Simulation summary

crystal	space group	case	theory	remark	theoretical band gap [eV]	experiment
InGaNSb	Pm	with the lattice vectors of InGaNAs	HISS	-	0.0	-
Pb4Zn2S3Se3	C2/m	-	HSE12s+SOC	doubtful: the gap is so narrow that the bands may be crossed or inverted	0.1	-
ordered Sn0.125Si0.875	P3m1	(0001) plane strained biaxially by +3.6%, remaining dimensions unchanged	MS-B86bl	doubtful: the gap is so narrow that the bands may be crossed or inverted	0.1	-
Ga4Se3S	P63mc	-2.4% biaxial strain in the (0001) plane	rVV10	-	1.0	-
barium metaniobate (BaNb2O6)	Pbam	-	HISS	-	4.9	BaNb2O6 (C2221): band gap 3.77 eV (powder, diffuse reflectance)
anti-CdI2-type dititanium oxide	-	applied [11-20]–[1-100] shear of +1.5%	HSE06	-	0.0	-
MgCdZn3S5	R3m	-	vdW-DF-cx	-	1.6	-
Li2AgCl3	Immm	-	r2SCAN0	-	5.2	-
ordered ScP0.5As0.5	R-3m	-	LDA	-	0.0	-
LuScAsTe	R3m	-	LDA (VWN)	-	0.0	-
HfTiN2O	I4mm	-	r2SCAN+rVV10	-	1.4	-
LiAgO2	C2/m	-	HSE06	-	2.1	-
ScGaTe3	Cmc21	-	HSE06+D3(BJ)	-	0.8	-
Ga3AlAs2Sb2	R3m	-	HSE06	-	0.3	-
ordered Mg0.5Zn0.5S	Cm	-	HSE06	-	3.8	-
In3Al4P7	R3m	+3.6% uniaxial strain along [1-100], other dimensions held	HSE06	-	2.0	-